Computed values

crystal, symmetry, functional, remark, computed energy band gap [eV], observed
Ag7Hg(AsO4)(SO4)Te2, P21, G0W0 with spin-orbit coupling, -, 1.09, -
tetragonal Mg3WN4, I-42m, DFT-HSE06, -, 4.16, -
RbBiS2, R-3m, HSE06+D3, -, 2.10, "band gap 1.36 eV (300 K, thermal gap)"
tetragonal V3Pt4, I4/mmm, DFT-r2SCAN, -, 0.00, -
monoclinic MgAs2O5, P21/c, DFT-r2SCAN, -, 4.39, -
tetragonal La3Ni2B2N3, I4/mmm, r2SCAN+rVV10, -, 0.00, "band gap 0 eV (a metal, no gap)"
orthorhombic LaLuSe3, Pnma, DFT-HSE06, -, 1.20, -
trigonal Ni3GeSi5, P-3m1, DFT-r2SCAN, -, 0.00, -
hexagonal YNb2C3, P63/mmc, DFT-r2SCAN, -, 0.00, -
monoclinic Na2SeS4, P21/c, HSE06+D3, -, 2.16, -
monoclinic Lu2WO6, P2/c, r2SCANh, -, 4.48, -
rhombohedral MgHgSeS, R3m, r2SCAN+rVV10, -, 0.75, -
MgCd4O5, R-3m, DFT-HSE06, -, 1.26, -
Cd2NbSbO7, Imma, DFT-HSE06, -, 3.37, -
Cs2TeF6, Fm-3m, DFT-r2SCAN, -, 4.58, -
hexagonal Dy3Ni13B2, P6/mmm, DFT-r2SCAN, 4f levels left out, 0.00, -
Heusler Li2CaSn, -, DFT-r2SCAN, -, 0.00, -
orthorhombic B25C6N25, Imm2, DFT-HSE06, -, 2.76, -
SbTe2, C2/m, DFT-HSE06, -, 0.55, -
trigonal K2Mo9N12, P-31m, DFT-r2SCAN, -, 0.00, -
tetragonal TaZnGa2, P4/mmm, DFT-r2SCAN, -, 0.00, -
cubic K4SnSe4, P-43n, DFT-HSE06, -, 3.13, -
RbK2SeF, Pna21, DFT-r2SCAN, -, 2.78, -
orthorhombic SrAg2SiSe4, I222, DD-RSH-CAM with spin-orbit coupling, -, 1.41, -